Calculated properties

r2SCAN predicts that a P<sub>Te</sub> center in tetragonal FrRb<sub>3</sub>Te<sub>2</sub> [P-4m2, #115] (1 of 8 replaced) has a lattice constant a of 6.115 Å, a c of 8.675 Å, an average of the 8 shortest interatomic distances from the doping site of 3.662 Å and a per-atom volume change ΔV/V<sub>0</sub> of -1.889 %. r2SCAN gives mullite-type Bi<sub>2</sub>Al<sub>4</sub>O<sub>9</sub> a lattice constant a of 7.735 Å, a cell parameter along the b axis of 8.127 Å and a c of 5.697 Å. Measurements on it find a = 7.725, b = 8.116, c = 5.698 Å (300 K, diffraction, on the paper's own axes). r2SCAN predicts that a Bi<sub>Sn</sub> center (site 1 of 2) in rhombohedral MgGeSn<sub>2</sub>O<sub>6</sub> [R3, #146] (1 of 8 replaced) has a lattice constant a of 5.471 Å, a c of 14.44 Å, an average of the 6 shortest interatomic distances from the doping site of 2.366 Å and a per-atom volume change ΔV/V<sub>0</sub> of 1.787 %. r2SCAN gives tetragonal Ta<sub>5</sub>W<sub>4</sub>Pd [P4/mmm, #123] a lattice constant a of 3.244 Å and a c of 15.96 Å. r2SCAN gives a Pt<sub>Ir</sub> center in monoclinic MgIrP [P2<sub>1</sub>/c, #14] (1 of 8 replaced) a lattice constant a of 5.335 Å, a cell parameter along the b axis of 5.174 Å, a c of 7.545 Å, an average of the 3 shortest interatomic distances from the doping site of 2.366 Å and a per-atom volume change ΔV/V<sub>0</sub> of 0.451 %. PBEsol predicts that Co2ErSi2 [I4/mmm, #139] has a lattice constant a of 3.808 Å, a c of 9.717 Å, a calculated density of 8.044 g/cm³, a mean nearest-neighbour distance of 2.386 Å and a shortest nearest-neighbor distance of 2.241 Å. Measurements on Co2ErSi2 (I4/mmm) find a = 3.874, c = 9.704 Å (295 K, diffraction). r2SCAN gives an Y<sub>La</sub> center in tetragonal LaGe<sub>2</sub>TaO<sub>8</sub> [I-4, #82] (1 of 4 replaced) a lattice constant a of 4.913 Å, a c of 11.06 Å, an average of the 8 shortest interatomic distances from the doping site of 2.332 Å and a per-atom volume change ΔV/V<sub>0</sub> of -1.611 %. PBEsol predicts that CsUTiTe5 [Pmma] has a lattice constant a of 6.063 Å, a cell parameter along the b axis of 8.363 Å, a c of 10.07 Å, a calculated density of 6.875 g/cm³, a mean nearest-neighbour distance of 3.004 Å and a mean bond length at the Ti site for 8-fold coordination of 2.842 Å. Experiment gives it a = 6.13, b = 8.24, c = 10.363 Å (single crystal, 113 K, single-crystal X-ray diffraction, on the paper's own axes). HSE06 predicts that a Pb<sub>Sc</sub> center in rhombohedral Sc<sub>6</sub>TeO<sub>12</sub> [R-3, #148] (1 of 12 replaced) has a lattice constant a of 9.304 Å, a c of 8.805 Å, an average of the 6 shortest interatomic distances from the doping site of 2.297 Å and a per-atom volume change ΔV/V<sub>0</sub> of 2.458 %. r2SCAN predicts that a Ru<sub>Cu</sub> center in chalcopyrite CuBS<sub>2</sub> (1 of 10 replaced) has a lattice constant a of 5.017 Å, a c of 8.953 Å, an average of the 4 shortest interatomic distances from the doping site of 2.292 Å and a per-atom volume change ΔV/V<sub>0</sub> of 0.190 %. PBEsol predicts that tetragonal GdRu<sub>4</sub>Sn<sub>6</sub> [I-42m, #121] has a lattice constant a of 6.830 Å, a c of 9.765 Å, a calculated density of 9.287 g/cm³, a mean nearest-neighbour distance of 2.644 Å and a shortest nearest-neighbor distance of 2.570 Å. When it is measured, a = 6.852 Å (X-ray diffraction). r2SCAN predicts that a Sb<sub>Ru</sub> center in L21 NbRu<sub>2</sub>Al (with 12.5% antimony) has a lattice constant a of 6.240 Å, an average of the 8 shortest interatomic distances from the doping site of 2.779 Å and a per-atom volume change ΔV/V<sub>0</sub> of 4.194 %.